First-principles data

rhombohedral Li4Ta3NbO12 (R3) was studied in HSE06 hybrid DFT, where its calculated E_g equals 5.23 eV. In the lab, LiNb0.25Ta0.75O3 (alloy, R3c) shows a band gap of 4.18 eV (diffuse reflectance).